Simulation summary

Crystal  Symmetry  System  Method  Remark  Calculated band-gap energy [eV]  measured
2H-WTe2  P63/mmc  -  B3LYP  -  1.75  WTe2 (Pmn21): band gap = 0.07 eV (nanostructure, 1 layer, micro-focus laser ARPES at 30-40 K)
tetragonal Nb1 O6 Sc1 Sr2  P4/mmm, #123  -  DFT-PBEsol  -  0.78  -
monoclinic As4 Fe1 Mn3  Pm, #6  -  DFT-PBE  -  0.00  -
2H delafossite silver cobaltite  -  +2.25% biaxial strain in the (0001) plane, other dimensions held  DFT-HSE06  doubtful: the step to a band edge, which was taken from another method's bands, may not hold here  2.60  -
As1 Mn2 O6 P1  -  free-standing 2D crystal  DFT-PBEsol  not the ground state  0.97  -
wurtzite tin monocarbide  P6$_3$mc, #186  -0.75% biaxial strain in the (0001) plane  optB88-vdW  -  0.69  -
GaAlSb2  R3m  -  LDA (VWN)  doubtful: the gap is so narrow that the bands may be crossed or inverted  0.05  -
α-PbO2-type tin(IV) oxide  -  -  HSE06@PBE  -  3.00  SnO2 (Pbcn): band gap = 3.74 eV (film, optical transmission)
orthorhombic Cd1 Se1 Sn1 Te1  Ima2, #46  -  revTPSS  -  0.21  -
orthorhombic Ga3 P1 Sb2  C222$_1$, #20  -  DFT-PBE  -  0.18  -
ZnCd3O4  P-43m  +1% biaxial strain in the (001) plane, other dimensions held  DFT-PBE  -  0.00  unstrained ZnCd3O4 (alloy, Fm-3m): optical gap = 2.8 eV
rhombohedral ordered K$_{0.5}$Li$_{0.5}$Ta$_{0.5}$Nb$_{0.5}$S$_3$  R3, #146  -  PBE0@PBE  -  1.95  -
RuFeSi4  P4/mmm  -  AM05  -  0.00  -
orthorhombic ordered PbZr$_{0.5}$Ti$_{0.5}$O$_3$  Pmm2, #25  -  DFT-HSE06  -  3.66  -
Sr2HfSnO6  Fm-3m  -  DFT-PBEsol  -  3.99  -
HfRuN2  P4/mmm  -  rSCAN  -  0.00  -
tetragonal O6 Sn1 Sr2 Ti1  I4/m, #87  -  r2SCANh  -  4.67  -
calcite-type vanadium(III) borate  -  -1.2% biaxial strain in the (0001) plane  DFT-PBE  -  0.00  -
hexagonal Bi1 Br3 Cu1 Rb4  P$\bar{6}$m2, #187  -  r2SCAN+rVV10  -  0.00  -
rhombohedral ordered Cs$_{0.5}$K$_{0.5}$Cl  R$\bar{3}$m, #166  -  GW (G0W0 from PBEsol)  -  7.64  -
orthorhombic Cr3 N2 Ti1  Imm2, #44  -  AM05  -  0.00  -
orthorhombic titanium orthosilicate  Cmmm, #65  -  HSE03  -  2.31  -
triclinic N2 O1 Zr2  P1, #1  -4.5% uniaxial strain along [001], other dimensions held  HSE06@PBE  -  3.19  -
trigonal In1 N3 Sc1 Y1  P3m1, #156  +1.5% shear strain between [11-20] and [1-100]  PBE0  -  2.92  -
tetragonal hafnium(IV) oxide  P4$_2$/nmc, #137  -3.6% biaxial strain in the (100) plane, other dimensions held  GLLB-SC  -  7.46  unstrained HfO2 (phase not stated): band gap = 5.68 eV (approximate value)
trigonal ordered VS$_{0.5}$Se$_{1.5}$  P3m1, #156  +1% biaxial strain in the (0001) plane  r2SCAN+rVV10  -  0.00  -
monoclinic Lu1 O7 Si2 Y1  C2, #5  -1.5% biaxial strain in the (001) plane  PBE0@PBE  -  7.56  -
hexagonal Mo1 Se4 V1  P$\bar{6}$m2, #187  -  optB88-vdW  -  0.00  -
HfZr2TiO8  I-42m  -  DFT-HSE06  -  5.08  -
In1 Sb1 Se2 Te1  -  free-standing 2D crystal  DFT-HSE06  -  1.14  -
hexagonal B7 N8 Sc1  P$\bar{6}$m2, #187  on the lattice of AlB7N8  PBE+D3(BJ)  -  0.00  -
trigonal ordered W$_{0.5}$Mo$_{0.5}$S$_{0.75}$Se$_{1.25}$  P3m1, #156  -1.6% biaxial strain in the (0001) plane  HSE06@PBE  -  1.05  -